Computed values

Within HSE06, K5AgP2 (space group P63/mmc) is found to have a calculated minimum direct band gap of 1.20 eV and a calculated energy gap including spin-orbit interaction of 1.13 eV. Si2Se3 (space group R-3) was studied in HSE06, where its calculated minimum direct band gap equals 3.15 eV. Within HSE06, Cs2SiI6 (space group Fm-3m) is found to have a calculated minimum direct band gap of 1.01 eV. Within HSE06, Ba3In2N4 (space group C2/c) is found to have a calculated minimum direct band gap of 2.04 eV. In the lab, HfO2 (amorphous) shows a band gap of 5.7 eV (electron energy loss spectroscopy). In the lab, HfO2 (monoclinic, P21/c) shows a smallest direct gap of 5.61 eV (powder, 300 K, diffuse reflectance). Within HSE06, HfO2 (space group P42/nmc) is found to have a calculated minimum direct band gap of 6.45 eV and a calculated energy gap including spin-orbit interaction of 6.37 eV. Within HSE06, Zn3CoSe4 (space group Pmc21) is found to have a calculated minimum direct band gap of 2.78 eV and a calculated energy gap including spin-orbit interaction of 2.77 eV. Within HSE06, W18O53(O2) (space group P-1) is found to have a calculated minimum direct band gap of 2.45 eV. ZnAl2P2S (space group P3m1) was studied in HSE06, where its calculated minimum direct band gap equals 2.58 eV. Within HSE06, Zr2O3(OH)2 (space group P21/c) is found to have a calculated minimum direct band gap of 5.59 eV. Within r2SCAN, BeZnP4 (space group P43) is found to have a calculated minimum direct band gap of 1.63 eV. Zn3BeO4 (space group Pmn21) was studied in HSE06, where its calculated minimum direct band gap equals 3.49 eV. Within r2SCAN+rVV10, Bi12HfO20 (space group I23) is found to have a calculated minimum direct band gap of 3.10 eV. KS9 (space group P21) was studied in HSE06, where its calculated minimum direct band gap equals 2.58 eV. Sn2O3 (space group R-3) was studied in HSE06, where its calculated minimum direct band gap equals 3.54 eV, its calculated energy gap including spin-orbit interaction equals 3.52 eV, its mass density equals 5.03 g/cm³ and its signed distance to the hull of all other phases (positive above) equals 47 meV atom⁻¹. Within HSE06, LaB5C3NH3 (space group Cm) is found to have a calculated minimum direct band gap of 1.86 eV, a calculated energy gap including spin-orbit interaction of 1.18 eV, a mass density of 3.42 g/cm³ and a signed distance to the hull of all other phases (positive above) of 104 meV atom⁻¹. LiSbTeO6 (space group P-31c) was studied in r2SCAN, where its calculated minimum direct band gap equals 3.36 eV.